Computed values

AM05 predicts that Nb3Cr (space group Immm, No. 71) (remark: doubtful: it includes the strain energy of another functional's geometry) has a structural energy difference relative to the C2/m form of -0.65 meV atom⁻¹.
MACE-MPA-0 (machine-learned potential) predicts that Y2NiAl4Si2 (space group I4/mmm, No. 139) has an incompressibility of 93 GPa.
PBEsol predicts that Nb2Ga (space group I4/mmm) has a stiffness matrix element C13 of 116.5 GPa, a stiffness matrix element C33 of 292.0 GPa, a stiffness matrix element C44 of 60.54 GPa, a Poisson's ratio from the Hill-averaged bulk and shear moduli of 0.321, a polycrystalline longitudinal sound velocity of 5.615 km s⁻¹ and a polycrystalline shear wave velocity of 2.881 km s⁻¹.
r²SCAN predicts that post-perovskite MgGeO3 (space group Cmcm) (-0.5% biaxial strain in the (001) plane) has a directionally averaged hole effective mass (harmonic mean) of 1.680 m_e, a total energy per atom referenced to zero strain of 0.805 meV atom⁻¹ and an average in-plane stress (tensile positive) of -2.315 GPa.
r²SCAN predicts that TaNbO4 (space group Pmn21, No. 31) has an average volume per atom of 11.8 Å³ per atom.
r²SCAN gives Hf4TeSe3 (space group C2, No. 5) ((010) plane strained biaxially by +1.6%, remaining dimensions unchanged) a total energy per atom referenced to zero strain of 9.929 meV atom⁻¹ and an average in-plane stress (tensile positive) of 4.717 GPa.
r²SCAN predicts that L12 CoPt3 (collinear uudd ordering) has a net spin moment of 0.00 μB per atom. In the lab, Co0.25Pt0.75 (Pm-3m) shows a saturation moment per atom of 0.61 μB.
HSE06+D3 predicts that Hf2Zr2Se7Te (space group Pm, No. 6) (uniaxial strain ε = -1.5% along [100]) has a largest Hf–ligand distance in the first coordination shell of 2.878 Å and a mean ε_trans of 0.266 %.
PBEsol gives LaEu2Al6Ge6 (space group P-31m, No. 162) a net spin moment of 0.93 μB per atom.
PBEsol predicts that IrGa4Al (space group I4/mcm, No. 140) has a minimum optical phonon frequency ω_min at the Γ point (imaginary modes negative) of 86.50 cm⁻¹.
AM05 gives CsNa2TaSe4 (space group I-42m, No. 121) a computed electronic band gap of 2.05 eV.
MACE-MPA-0 (machine-learned potential) predicts that Fe2Pd5 (space group Immm, No. 71) has an E_f of -0.09 eV atom⁻¹.